| Compound | Symmetry | Case | experiment | Method | Volume [A^3/atom] |
|---|---|---|---|---|---|
| tetragonal TlCo$_2$S$_2$ | I4/mmm, #139 | NSP calculation | TlCo2S2 (I4/mmm): volume = 18.13 Å³/atom (diffraction) | DFT (r2SCAN) | 18 |
| Ru2B4H | P-6m2 | no spin | - | DFT (r2SCAN) | 8 |
| La(OH)2Br | P21/m | - | - | DFT (r2SCAN) | 14 |
| orthorhombic RaYPt$_2$ | Pmmn, #59 | - | - | DFT (r2SCAN) | 28 |
| orthorhombic BaYGa$_2$ | Pmmn, #59 | - | - | DFT-PBE | 31 |
| rhombohedral Ac$_2$PtAs | R$\bar{3}$m, #166 | - | - | DFT (r2SCAN) | 32 |
| tetragonal PdHg$_2$ | P4/mmm, #123 | - | - | DFT (r2SCAN) | 22 |
| rhombohedral PbTiF$_6$ | R$\bar{3}$m, #166 | - | - | DFT (r2SCAN) | 13 |
| Mg4PdPt4 | I4/mmm | - | - | DFT (r2SCAN) | 15 |
| tetragonal BaIr$_2$Ge$_2$ | I4/mmm, #139 | - | - | DFT-PBE | 22 |
| monoclinic La$_2$MgAl$_2$S$_7$ | P2$_1$, #4 | - | - | DFT (r2SCAN) | 24 |
| Ag2IBr | Fd-3m | - | - | r2SCAN+rVV10 | 26 |
| orthorhombic InOF | Fddd, #70 | - | volume = 12.48 Å³/atom (diffraction) | r2SCAN+rVV10 | 13 |
| tetragonal BaCu$_4$Se$_3$ | P4/mmm, #123 | - | - | DFT (r2SCAN) | 19 |
| tetragonal TmPaO$_4$ | P4/mmm, #123 | - | - | DFT (r2SCAN) | 13 |
| LaPdBi | F-43m | - | - | r2SCAN+rVV10 | 27 |
| tetragonal BaOs$_2$AsP | P4/mmm, #123 | - | - | DFT (r2SCAN) | 21 |
| Pr2InGaO6 | R-3 | - | - | DFT (r2SCAN) | 13 |
| tetragonal Mo$_5$AlSi$_9$ | I4, #79 | NSP calculation | - | DFT (r2SCAN) | 14 |
| cubic ordered CsI$_{0.25}$Cl$_{0.75}$ | Im$\bar{3}$m, #229 | - | - | r2SCAN+rVV10 | 38 |
| ZrOs | Pm-3m | - | volume = 17.37 Å³/atom (diffraction) | DFT (r2SCAN) | 18 |
| hexagonal Nb$_2$Mo$_3$Si$_2$N$_8$ | P$\bar{6}$m2, #187 | NSP calculation | - | DFT (r2SCAN) | 11 |
| Ca2YAcNi8 | R3m | - | - | DFT (r2SCAN) | 16 |
| WOs2 | C2/m | - | - | DFT (r2SCAN) | 15 |